Computed values

VCrNi8 (P4/m, #83) by DFT-r2SCAN => ΔH_f -0.02 eV atom⁻¹
RbErTe2 (R-3m, #166) by HISS => magnetization M 0.75 μ_B/atom
IrPtGe (P-62m) by rev-vdW-DF2 => volume per atom 15.5 Å³/atom
ZnTe (F-43m, #216), +1% [111] uniaxial strain by PET-OMat-S (machine-learned potential) => volume per atom 29.7 Å³/atom [measured: unstrained ZnTe (F-43m): volume = 28.22 Å³/atom (diffraction)]
CaNiIn2 (Cmcm) by optPBE-vdW => density of states within about 0.4 eV of the Fermi energy 0.503 states/eV per atom
CaFe3ZnAl (P2/m, #10) by PET-OMat-S (machine-learned potential) => volume per atom 15.9 Å³/atom
Cs2Li2ThO4 (C2/m, #12), at the lattice parameters of Rb2Li2ThO4 by DFT-PBEsol => lowest ω_opt(Γ) (< 0 if imaginary) 44.08 cm-1, mean clamped-ion dielectric constant 3.763, n_∞ (orientational average) 1.940
Ba2SiAl (R3m, #160) by DFT-HSE06 (remark: doubtful: the cell's symmetry or starting geometry may have kept it from a lower structure) => volume per atom 37.7 Å³/atom
Cd5ZnSe3Te3 (P3m1, #156) by r2SCAN+D4 => ΔH_f -0.63 eV atom⁻¹
CuCd2InSe4 (Cm, #8), biaxial ε_∥ = +2%, (010) plane by SevenNet-0 (machine-learned potential) => lowest ω_opt(Γ) (< 0 if imaginary) 34.92 cm-1
ZrTi2AlB (P4/mmm, #123) by PET-MAD-S 1.6 (machine-learned potential) => compression modulus 123 GPa
Al2PAs (Pmc2_1, #26), at the lattice parameters of Al2PSb by PBEsol+D3(BJ) => theoretical smallest valence-to-conduction band gap at the same k-point 1.460 eV
half-Heusler LiZnP, under 12 GPa pressure by ωB97X => theoretical smallest valence-to-conduction band gap at the same k-point 8.060 eV
TiMoHfC3 (P3m1, #156) by DFT-PBEsol => ΔH_f -0.07 eV atom⁻¹
Nb3Rh (Pm-3n, #223), biaxial ε_∥ = -0.75%, (001) plane by DFT-PBEsol => volume per atom 16.5 Å³/atom [measured: unstrained Nb3Rh (Pm-3n): volume = 16.73 Å³/atom (diffraction)]
ZnCdSSe (Pmm2) by DFT-PBEsol => ΔH_f -0.65 eV atom⁻¹